DFT results

HSE06@PBE run on Ga5AlP6 [Cm] finished: computed VBM–CBM gap = 2.33 eV
DFT (LDA) run on BaSrTiSnO6 [Pmmm], ε_biax = -1.2% in the (100) plane (remark: doubtful) finished: CBM effective mass = 1.61 m_0
DFT-PBE run on Hf2ZrMoN4 [P4mm] finished: heat of formation = -1.36 eV/atom
DFT-HSE06 run on wurtzite MgSe [P6_3mc] finished: computed VBM–CBM gap = 3.65 eV [experimental value: MgSe (zinc blende, F-43m): band gap 4.05 eV (300 K)]
DFT-PBE run on 4H-SiC, P63mc starting geometry finished: computed VBM–CBM gap = 2.22 eV [experimental value: band gap 3.26 eV (4H, indirect)]
DFT-PBEsol run on NaCuRe2O8 [I-4] (remark: without LO-TO splitting) finished: top zone-centre optical mode = 1054 cm⁻¹
PBE+U run on LiYMn3O8 [P3m1] finished: maximum local spin moment = 3.130 μ_B
PBE+D3(BJ) run on ScB5N6 [R32], 1.5 GPa finished: relative volume change = -3.682 %
DFT-r2SCAN run on Mn2Te3 [R-3c], +0.8% biaxial strain in the (0001) plane finished: DOS near E_F (about ±0.2 eV) = 0.577 states/eV per atom, maximum local spin moment = 3.553 μ_B
DFT (LDA) run on ZrPtS4, 2D sheet, uniaxially strained in-plane by +2%, normal to a shortest lattice vector, remaining dimensions unchanged finished: electron affinity (EA) = 5.49 eV
SevenNet-0 (machine-learned potential) run on Sr2TiNbS6 [P4/mmm] finished: C44 = 14.81 GPa
revTPSS run on InP [P6_3/mmc] finished: DOS near E_F (about ±0.2 eV) = 0.336 states/eV per atom, Fermi-surface average of v_F = 6.723 10⁵ m/s, energy relative to wurtzite = 199.4 meV per atom
DFT-r2SCAN run on Ba2TiSnO6 [P4/mmm], +1.5% uniaxial strain along [110] finished: E_strained − E_unstrained = 2.337 meV per atom, longitudinal stress in uniaxial tension (+) or compression (−) = 3.976 GPa
DFT-r2SCAN run on hexagonal close-packed Rh, 3 GPa finished: atomic volume = 13.7 Å^3/atom [experimental value: Rh (Fm-3m) at ambient pressure: volume 13.75 Å³/atom (diffraction)]
MACE-MPA-0 (machine-learned potential) run on LiAlTi2O6 [Pmm2] (remark: doubtful: it relaxed to a cell whose proportions differ from the given one's by over 8%; without LO-TO splitting) finished: top zone-centre optical mode = 925 cm⁻¹
LDA+U run on TiO2-II finished: atomic volume = 10.2 Å^3/atom [experimental value: TiO2 (P42/mnm): volume 10.41 Å³/atom (diffraction)]